First-principles data

1. YPd2Si2, (100) film, about 8 Å thick: PBEsol a 4.094 Å, cell length b 9.916 Å, average nearest-neighbour interatomic distance 2.499 Å, vertical distance between the top and bottom atoms 6.408 Å
2. rock-salt CrN, Hf replacing Cr (Hf_Cr), dopant: Hf, 6.25%: PBEsol (remark: not the ground state) a 4.099 Å, avg. dopant–NN distance (6 neighbors) 2.128 Å, relative change in volume per atom 3.484 %
3. rhombohedral O₆PbRu₂Zr (space group #146), Ag replacing Pb (Ag_Pb), 1 of 4 replaced: r2SCAN a 5.456 Å, lattice parameter c 14.04 Å, avg. dopant–NN distance (3 neighbors) 2.247 Å, relative change in volume per atom -1.276 %
4. hexagonal N₂ScTa (space group #194), Sb replacing Sc (Sb_Sc), 1 of 8 replaced: PBEsol a 3.063 Å, lattice parameter c 10.63 Å, avg. dopant–NN distance (6 neighbors) 2.288 Å, relative change in volume per atom 2.079 %
5. MoIr2Co (space group Cmcm): r2SCAN a 5.402 Å, cell length b 9.295 Å, lattice parameter c 4.277 Å
6. Zr5Ga3 (space group P63/mcm), Ti substituting for Zr (8-fold site), 1 in 20: r2SCAN a 8.078 Å, lattice parameter c 5.715 Å, avg. dopant–NN distance (8 neighbors) 2.813 Å, relative change in volume per atom -1.037 %
7. CaCrF6 (space group R-3): r2SCAN a 5.280 Å, lattice parameter c 14.23 Å; vs experiment: a = 5.336, c = 14.153 Å (diffraction)
8. monoclinic Cd₂MgS₃ (space group #8), Zn replacing Cd (Zn_Cd) (site 4 of 4), 1 of 12 replaced: r2SCAN a 15.07 Å, cell length b 4.097 Å, lattice parameter c 9.716 Å, avg. dopant–NN distance (4 neighbors) 2.369 Å, relative change in volume per atom -1.383 %
9. Ca2MgS3 (space group P-3m1), Sb substituting for Mg, 1 in 4: r2SCAN a 3.980 Å, lattice parameter c 9.550 Å, avg. dopant–NN distance (6 neighbors) 2.835 Å, relative change in volume per atom 3.050 %
10. monoclinic ordered ZrS₁.₅Se₀.₅ (space group #12): r2SCAN+D3(BJ) a 16.01 Å, cell length b 3.708 Å, lattice parameter c 12.40 Å
11. rhombohedral Ba₂LaO₆Ta (space group #148), Lu replacing Ta (Lu_Ta), 1 of 4 replaced: r2SCAN a 6.179 Å, lattice parameter c 14.88 Å, avg. dopant–NN distance (6 neighbors) 2.146 Å, relative change in volume per atom 1.261 %
12. tetragonal BeP₂ (space group #92): r2SCAN a 4.800 Å, lattice parameter c 17.11 Å
13. trigonal LaMgNi₂P₂ (space group #164), Li replacing Mg (Li_Mg), 1 of 4 replaced: r2SCAN a 3.977 Å, lattice parameter c 6.904 Å, avg. dopant–NN distance (12 neighbors) 2.613 Å, relative change in volume per atom -1.517 %
14. hexagonal Al₆CoGa₂ (space group #189): r2SCAN a 6.833 Å, lattice parameter c 3.467 Å, D_calc 4.267 g cm⁻³, average nearest-neighbour interatomic distance 2.484 Å, closest atom–atom distance 2.417 Å
15. triclinic CsS₃ (space group #2): HSE06 a 4.876 Å, cell length b 9.498 Å, lattice parameter c 11.60 Å, D_calc 2.860 g cm⁻³, average nearest-neighbour interatomic distance 2.421 Å, closest atom–atom distance 2.026 Å; vs experiment: a = 4.658, b = 9.174, c = 11.537 Å (single crystal, 293 K, single-crystal X-ray diffraction, on the paper's own axes), density = 3.076 g/cm³ (triclinic)
16. MgTi4S8 (space group R-3m), Se substituting for S (4-fold site), 3.12% Se: r2SCAN a 6.855 Å, lattice parameter c 18.54 Å, avg. dopant–NN distance (4 neighbors) 2.585 Å, relative change in volume per atom 0.560 %
17. tetragonal Ba₂Nb₅O₉ (space group #123): r2SCAN a 4.179 Å, lattice parameter c 12.25 Å; vs experiment: a = 4.172, c = 12.24 Å (X-ray diffraction)
18. monoclinic CGe₆Si₆Sn (space group #8), Bi replacing Ge (Bi_Ge) (site 6 of 6), 1 of 18 replaced: r2SCAN a 16.69 Å, cell length b 3.898 Å, lattice parameter c 9.501 Å, avg. dopant–NN distance (4 neighbors) 2.712 Å, relative change in volume per atom 1.571 %
19. monoclinic Al₇As₅Sb₂ (space group #8): r2SCAN a 7.111 Å, cell length b 28.90 Å, lattice parameter c 4.117 Å
20. BaZrO3 (space group R-3c), Sb substituting for Zr, 1 in 6: r2SCAN a 5.956 Å, lattice parameter c 14.59 Å, avg. dopant–NN distance (6 neighbors) 2.132 Å, relative change in volume per atom 0.542 %
21. triclinic Pb₇Se₃Te₄ (space group #1): HSE06 a 4.497 Å, cell length b 4.497 Å, lattice parameter c 25.94 Å
22. A15 GeNb₃, Pt replacing Ge (Pt_Ge), 1 of 8 replaced: r2SCAN a 5.147 Å, avg. dopant–NN distance (12 neighbors) 2.903 Å, relative change in volume per atom 0.159 %
23. monoclinic CdSTe₂Zn₂ (space group #8): HSE06 a 7.428 Å, cell length b 4.289 Å, lattice parameter c 10.45 Å, D_calc 5.291 g cm⁻³, average nearest-neighbour interatomic distance 2.535 Å, average bond length from Te to its 4 closest atoms 2.668 Å
24. rhombohedral Ni₃Si₄ (space group #166), Sn replacing Si (Sn_Si) (6-fold site), 1 of 16 replaced: r2SCAN a 3.643 Å, lattice parameter c 23.85 Å, avg. dopant–NN distance (6 neighbors) 2.569 Å, relative change in volume per atom 2.214 %